Computed values

DFT (PBEsol) run on In2AlP3 [Cm] finished: density ρ = 4.805 g/cc, avg. NN distance r_NN = 2.433 Å, a-axis length = 5.361 Å, b = 5.176 Å, c-axis length = 8.865 Å, β (conventional cell) = 100.9 deg
r2SCAN meta-GGA run on Al3As2Sb [No. 119], (110)-plane biaxial strain: +1.5% finished: E(ε) − E(0) = 3.659 meV per atom, average of the two in-plane principal stresses (tension taken as positive) = 1.543 GPa
PBEsol0 run on CsI3K2 [No. 164] finished: theoretical band gap = 5.5 eV
HSE06 hybrid DFT run on B3Ga2P5 [No. 44] finished: theoretical band gap = 0.9 eV
r2SCAN meta-GGA run on HfNbTiZn [No. 99] finished: near-Fermi-level density of states (DOS, window half-width ≈ 0.2 eV) = 1.149 states/eV per atom, mean carrier speed at the Fermi energy = 3.236 10⁵ m/s, ħω_p (directional average) = 4.666 eV, intraband plasma energy for polarisation parallel to the basal plane = 5.260 eV, intraband plasma energy for polarisation parallel to the c axis = 3.160 eV, product of resistivity and electron mean free path, averaged over directions = 8.689 10⁻¹⁶ Ω m²
DFT (PBEsol) run on AsBr2Ca4P [No. 10] finished: enthalpy of formation = -1.6 eV/atom
HSE06+BSE run on SrWO4 [P2/c] finished: binding energy E_bind of the lowest momentum-direct exciton = 1.616 eV, lowest optically allowed excitonic transition energy = 3.553 eV, refractive index n at 589 nm with electron-hole interaction = 2.043; vs measured: SrWO4 (I41/a): refractive index 1.8618 (at 589 nm, in the basal plane)
LC-ωPBE run on Ba2FeLuO6 [No. 225] (remark: not the ground state) finished: Poisson's ratio from the Hill-averaged bulk and shear moduli = 0.247, longitudinal wave speed c_L in a polycrystal = 6.248 km/s, polycrystalline transverse sound velocity = 3.619 km/s, Debye characteristic temperature from elastic data = 506.4 K
PET-MAD-S 1.6 (machine-learned potential) run on Hf3MoW2N6 [R32] finished: volume per atom = 13 Å3/atom
HISS run on AlFe2 [No. 140] finished: net magnetization = 1.8 Bohr magnetons per atom
DFT (PBEsol) run on PtTa [No. 129], (100)-plane biaxial strain: +3% finished: volume per atom = 17 Å3/atom
DFT (PBEsol) run on HfO4Sn [No. 15], (100)-plane biaxial strain: +0.75% finished: min. optical phonon freq. at Γ (imag. as negative) = 107.2 cm-1, ε_∞ (isotropic average) = 5.049, direction-averaged n(0) = 2.247
PET-OMat-S+D3(BJ) (machine-learned potential) run on BaTeO3 [P21/m] finished: volume per atom = 19 Å3/atom; vs measured: volume 18.76 Å³/atom (diffraction)
HSE06 hybrid DFT run on InIr3V2 [No. 123] finished: min. optical phonon freq. at Γ (imag. as negative) = 57.86 cm-1
DFT-LDA run on NOP [No. 24] (remark: doubtful: it includes the strain energy of another functional's geometry) finished: enthalpy of formation = -1.4 eV/atom; vs measured: NOP (alloy, I-42d): formation enthalpy -371.7 kJ/mol (298 K, high-temperature solution calorimetry in sodium molybdate melt)
r2SCAN meta-GGA run on PtRh2 [No. 71] finished: min. optical phonon freq. at Γ (imag. as negative) = 125.9 cm-1, electron-phonon coupling parameter = 0.464, electron mean free path λ (300 K) = 5.741 nm
r2SCAN-L run on In2PdSn [No. 65] finished: volume per atom = 26 Å3/atom
DFT (PBEsol) run on ordered In0.5Ga1.5NAs [No. 160] finished: elastic stiffness c33 = 179.4 GPa, elastic stiffness c44 = 25.98 GPa, Poisson's ratio from the Hill-averaged bulk and shear moduli = 0.345, empirical-model Hv = 4.458 GPa, longitudinal wave speed c_L in a polycrystal = 4.596 km/s, polycrystalline transverse sound velocity = 2.238 km/s
BLYP run on CaAuGa6 [P4/mmm] (remark: doubtful: it includes the strain energy of another functional's geometry) finished: enthalpy of formation = -0.2 eV/atom
HSE06 hybrid DFT run on Hf2MnV3 [No. 166] finished: theoretical band gap = 0.0 eV
r2SCAN meta-GGA run on BeTe2Zn [No. 156], (0001)-plane biaxial strain: -2.25% finished: volume per atom = 25 Å3/atom
r2SCAN+D3(BJ) run on AlSi2Y2 [No. 12] finished: theoretical band gap = 0.0 eV
DFT (PBEsol) run on BaO8P2Ti [No. 164] finished: low-frequency dielectric constant = 17
EAM (force field) run on Al3Cu [No. 13] finished: volume per atom = 16 Å3/atom
PET-OMAD-S (machine-learned potential) run on ordered Mg0.5Cd0.5Se0.75S0.25 [No. 44] finished: enthalpy of formation = -0.9 eV/atom
rVV10 run on Hf3S8W [No. 187] finished: min. optical phonon freq. at Γ (imag. as negative) = 12.24 cm-1
HSE06 hybrid DFT run on AgBaGa3 [No. 107] finished: enthalpy of formation = -0.4 eV/atom
optB86b-vdW run on O3TiZn [No. 36], ε_[010] = -1.5%, uniaxial finished: E(ε) − E(0) = 1.271 meV per atom, uniaxial stress (+ tensile, − compressive) = -2.328 GPa
PET-MAD-S 1.6+D3(BJ) (machine-learned potential) run on CdZn3Hg2S5Se [Cm], +3.6% biaxial strain in the (001) plane finished: E(ε) − E(0) = 19.50 meV per atom, average of the two in-plane principal stresses (tension taken as positive) = 3.774 GPa
r2SCAN+D3(BJ) run on Ge4S5Se3 [Pm] finished: enthalpy of formation = -0.3 eV/atom
DFT (PBEsol) run on CHf3N3Ti [No. 99] finished: electron-phonon resistivity at 300 K = 28 uOhm cm
PET-MAD-S 1.6 (machine-learned potential) run on Zn3Se2Te [Imm2] finished: min. optical phonon freq. at Γ (imag. as negative) = 64.09 cm-1